Simulation summary

compound & space group & case & functional & remark & formation energy [eV/atom] & observed \\
\hline
Ti3V3C4Si2 & P3m1 & - & DFT-LDA & doubtful: it includes the strain energy of another functional's geometry & -0.76 & - \\
YInGaN3 & I4mm & - & DFT (PBE) & - & -0.39 & - \\
NiCoPd & I4mm & - & MACE-MPA-0 (machine-learned potential) & - & 0.03 & - \\
Pb2ZrTiO6 & P4mm & - & DFT (PBEsol) & - & -2.49 & - \\
MnCoNiPb & F-43m & - & r2SCAN meta-GGA & doubtful: it includes the strain energy of another functional's geometry & 0.06 & - \\
Ce2CoO4 & I4/mmm & - & DFT (PBE) & - & -2.56 & - \\
GeS2 & P42/nmc & - & RPBE+D3 & - & -0.37 & GeS2 (P21/c): formation enthalpy = -125 kJ/mol (at 298 K, by fluorine bomb calorimetry) \\
cubic Ti2C & - & - & DFT (PBEsol) & - & -0.72 & - \\
CrCl2 & Pnn2 & - & optB88-vdW & - & -1.26 & CrCl2 (Pnnm): formation enthalpy = -402 kJ/mol, or -1.39 eV/atom \\
Cs2SnGeBr6 & P4/m & - & WC & - & -1.45 & - \\
CoAl & P6_3/mmc & - & SevenNet-0 (machine-learned potential) & - & -0.31 & CoAl (CsCl type, Pm-3m): formation enthalpy = -26.4 kcal/mol \\
BaFe2P2O8 & P-1 & - & PBE+U & - & -2.65 & - \\
TiVSi2 & Pmmm & - & rSCAN & doubtful: it includes the strain energy of another functional's geometry & -0.42 & - \\
MgCd2S2Se & P3m1 & - & MACE-MPA-0 (machine-learned potential) & - & -0.86 & - \\
WSSe & - & sheet & DFT (PBEsol) & - & -0.75 & - \\
21R-SiC & R3m & - & DFT (PBEsol) & - & -0.27 & SiC (phase not stated): formation enthalpy = -65.3 kJ/mol (298 K) \\
HfSi2C3 & P3m1 & - & DFT (PBEsol) & - & -0.08 & - \\
LiGaNCl & R3m & - & PBE+D3(BJ) & - & -0.92 & - \\
K6AuCuO2 & P-6m2 & - & DFT (PBEsol) & - & -0.51 & - \\
BaPS3 & P2_1/c & - & DFT (PBE) & doubtful: it includes the strain energy of another functional's geometry & -1.19 & - \\
LiAg2SbI6 & P4/m & - & PBE+D3(BJ) & - & -0.45 & - \\
Hg5Se2Te3 & R3m & - & PET-MAD-S 1.6 (machine-learned potential) & - & -0.22 & - \\
RuCrCN & P63mc & - & SevenNet-l3i5 (machine-learned potential) & - & 0.15 & - \\
In2AlN3 & R3 & - & r2SCAN meta-GGA & - & -0.54 & - \\